PbSe [I4₁/amd] was studied in r²SCAN+rVV10, where its volume equals 28.5 Å³ per atom. Measurements on PbSe (Fm-3m) find a volume of 28.67 Å³/atom (298 K, diffraction).
MnCoZnAs [I4₁/amd] was studied in r²SCAN, where its volume equals 14.4 Å³ per atom.